Simulation summary

compound & space group & system & expt. & method & remark & calculated bandgap [eV] \\
\hline
MgSr3O4 & No. 221 & - & - & HSE03 & - & 3.22 \\
GaIn5P4Sb2 & No. 25 & +0.8% equibiaxial strain in (010) & - & DFT (PBEsol) & - & 0.00 \\
Pd9MnW2 & No. 123 & - & - & r2SCAN+rVV10 & - & 0.00 \\
SnInAgTe4 & No. 82 & - & - & DFT (r2SCAN) & - & 0.93 \\
Li2SiSe3 & No. 36 & - & - & DFT (r2SCAN) & - & 2.73 \\
NaCl-type gallium mononitride & - & +1.5% biaxial strain parallel to (110), zero out-of-plane strain & unstrained GaN (P63mc): band gap = 3.4 eV (bulk) & DD-RSH-CAM & - & 2.09 \\
auric chloride & No. 14 & +2.25% biaxial strain parallel to (001), zero out-of-plane strain & - & revPBE0 & - & 3.16 \\
C6H8N2O2 & No. 14 & -2% equibiaxial strain in (010) & - & rVV10 & - & 2.01 \\
Ga6AlAsSb6 & Imm2 & - & - & r2SCAN+D3(BJ)-ATM & - & 0.67 \\
Ag3Sb2 & No. 72 & - & - & hybrid DFT (HSE06) & - & 0.00 \\
RuTa5 & No. 65 & [010], [100] shear strain component = +4.5% & - & hybrid DFT (HSE06) & - & 0.00 \\
RhLaP & No. 194 & - & RhLaP (phase not stated): band gap = 0 eV (a metal, no gap) & DFT (PBEsol) & - & 0.00 \\
PdSi2 & No. 12 & - & - & HSE03 & - & 0.00 \\
LaAu5 & P6/mmm & - & - & hybrid DFT (HSE06) & - & 0.00 \\
MoTaSnS6 & No. 156 & pressure: 1.5 GPa & - & hybrid DFT (HSE06) & - & 0.00 \\
CoMo4Nb & No. 216 & - & - & DFT (PBEsol) & not the ground state & 0.00 \\
NbAl3O7 & No. 62 & - & - & hybrid DFT (HSE06) & - & 4.20 \\
Pt3Ge & No. 140 & - & - & vdW-DF-cx & - & 0.00 \\
Sr3Al3Ge2TaO14 & No. 150 & - & - & WC & - & 4.12 \\
B2 calcium monotelluride & - & pressure: 1.5 GPa & CaTe (Fm-3m) at ambient pressure: optical gap = 4.1 eV & r2SCAN50 & - & 2.41 \\
Fe8Al3 & R-3m & no spin & - & DFT-LDA & - & 0.00 \\
TaWMoN3 & R3 & +1.5% uniaxial strain along [0001] & - & DFT (r2SCAN) & - & 0.00 \\
Ga2Sb2Se3Te3 & Imm2 & on the lattice of Sc2Sb2Se3Te3 & - & hybrid DFT (HSE06) & - & 0.00 \\
CdGeMg2O4 & No. 25 & - & - & vdW-DF-cx & doubtful: it relaxed to a cell whose proportions differ from the given one's by over 8% & 0.38 \\
CoMnTi6 & No. 139 & - & - & DFT (r2SCAN) & - & 0.00 \\
BaSr3O3 & Imm2 & - & - & GW (G0W0@PBEsol) & - & 0.59 \\
C8O4Se2 & No. 58 & - & - & DD-RSH-CAM & - & 3.33 \\
Al3CuTi2 & No. 194 & [11-20], [0001] shear strain component = +1.2% & - & DFT (r2SCAN) & - & 0.00 \\
Si4AsN3O2 & P1 & P1 order with 54% unlike pairs & - & hybrid DFT (HSE06) & - & 4.38 \\
IrFeCaGe2 & No. 119 & +1.5% biaxial strain parallel to (100), zero out-of-plane strain & - & hybrid DFT (HSE06) & - & 0.00 \\
Al2PdRhFe2Ti2 & No. 115 & - & - & HSE12s & - & 0.00 \\
MoMn2Al5 & I4/mmm & -1.5% uniaxial strain along [100] & - & hybrid DFT (HSE06) & - & 0.00 \\